Simulation summary

formula & space group & system & measured & method & calculated band gap [eV] \\
\hline
hexagonal LiO & #194 & -1.5% uniaxial strain along [11-20], other dimensions held & unstrained LiO (P63/mmc): optical gap 3.0 eV (powder, 295 K, UV/Vis diffuse reflectance) & DFT-HSE06 & 4.20 \\